First-principles data

Experiment gives unstrained AgCd (Pm-3m) a band gap of 0 eV (metallic, no gap).
Q: What does MS2 give for B2 AgCd (uniaxial strain ∥ [111]: -1.2%)?
A: The computed band gap is 0.00 eV.

In experiments on unstrained CsAu (Pm-3m), the band gap is 2.5 eV.
Q: What does RPBE give for CsAu (Pm-3m) (under biaxial strain of +1% in the (001) plane, other dimensions fixed)?
A: The computed band gap is 1.01 eV.